Calculated properties

Formula & Space group & Case & Method & Remark & Result & lab value \\
\hline
orthorhombic molybdenum tetraboride & Immm & - & r2SCAN & - & electronic DOS in a window of about ±0.4 eV centered on the Fermi energy 0.099 states/eV per atom & - \\
monoclinic Ge$_3$Si$_3$N$_8$ & C2 & - & LDA & - & calculated largest energy gap near the Fermi level 3.143 eV; calculated occupied-unoccupied gap 3.143 eV & - \\
orthorhombic zinc monoxide & Imm2 & V$_{\mathrm{Zn}}$ (q = 0), biaxially strained by -4.5% in the (110) plane, supercell of 32 atoms, oxygen-rich & MACE-MPA-0 (machine-learned potential) & - & defect formation energy 1.3 eV & - \\
trigonal Sn$_2$PbSSe$_2$ (10$\bar{1}$0) & P$\bar{3}$m1 & 10.9 Å slab & PBE & - & CBM depth below vacuum 4.2 eV & - \\
NbSiAs & - & (100)-cut slab, thickness ≈ 10 Å, Sn substituted for the outermost As & PBEsol & - & electronic DOS in a window of about ±0.2 eV centered on the Fermi energy 0.501 states/eV per atom & - \\
BiSbSeTe2 & C2/m & sheet, 1 layer & PBEsol+D3(BJ) & - & cleaving energy 0.7 J m⁻² & - \\
rhombohedral dilithium oxide & R$\bar{3}$m & Cd$_{\mathrm{Li}}$, 1-in-16 doping, with +1.6% equibiaxial strain parallel to (111) & PBEsol & doubtful: the moment doesn't fit the electron count, so bands are partly filled on this k-mesh & total spin magnetic moment of the cell 0.532 μ_B; highest spin magnetic moment among all atomic sites 0.086 μ_B & - \\
SnSi4C5 & P3m1 & B substituting for C (site 3 of 5), 1 in 20 & PBEsol & - & calculated largest energy gap near the Fermi level 1.030 eV; calculated occupied-unoccupied gap 0.000 eV & - \\
Hf2P2S & P-3m1 & (11-20) surface, 3.8 Å film & PBEsol & - & mean nearest-neighbour (NN) spacing 2.456 Å; geometric slab thickness excluding atomic radii 3.053 Å; shortest interatomic contact 2.383 Å & - \\
monoclinic Sn$_2$Ge$_2$Se$_2$TeS & Pm & - & r2SCAN+rVV10 & - & bulk modulus B$_0$ 29 GPa & - \\
monoclinic MoSSe & Cm & free-standing 2D crystal, number of layers: 1 & LDA & - & calculated electronic band gap 1.7 eV & MoSSe (P3m1): optical gap = 1.68 eV (film, 1 layer, photoluminescence) \\
orthorhombic calcium dicarbide (001) & Cmcm & 7.1 Å slab & PBE & - & electronic DOS in a window of about ±0.2 eV centered on the Fermi energy 0.243 states/eV per atom & - \\
GeSi2N4 & P21/m & (010) surface, 4.5 Å film & PBE & - & surface energy σ 2.5 J m⁻² & - \\
NaCl-type indium(II) telluride (001) & - & 6.3 Å slab & PBE & - & workfunction 4.3 eV & - \\
wurtzite HgSe & P63mc & (11-20) surface, 8.7 Å film & HSE06 & - & CBM depth below vacuum 4.5 eV & - \\
orthorhombic PtTiSi$_2$ (100) & Pmn2$_1$ & 6.0 Å slab & PBEsol & - & workfunction 4.6 eV & - \\